DFT results

Zr3IrTe3 in P63/m was studied in r2SCAN+rVV10, where its volume equals 29.6 Å³ per atom.

Within r2SCAN+rVV10, Tl2TiO3 in Pnma is found to have a volume of 18.0 Å³ per atom.

Experiment gives Sr(SCN)2 (C2/c) a volume of 19.12 Å³/atom (diffraction). Within GGA-PBEsol, strontium thiocyanate in Pnnm is found to have a volume of 20.1 Å³ per atom.

CaSnTe2 in P4/mmm was studied in r2SCAN+rVV10, where its volume equals 32.0 Å³ per atom.

In the lab, Hg3ZrSe2Br6 (P21/c) shows a volume of 29.88 Å³/atom (diffraction). Within r2SCAN+rVV10, Hg3ZrSe2Br6 in C2/c is found to have a volume of 29.9 Å³ per atom.

Within HSE06 hybrid DFT, CuAlSbI in R3m is found to have a volume of 29.1 Å³ per atom.

As measured, SbBr3 (P212121) has a volume of 34.39 Å³/atom (diffraction). SbBr3 in P63 was studied in r2SCAN+D3, where its volume equals 35.9 Å³ per atom.

Within GGA-PBEsol, Ba2GaGe3F2 in P-4m2 is found to have a volume of 21.6 Å³ per atom.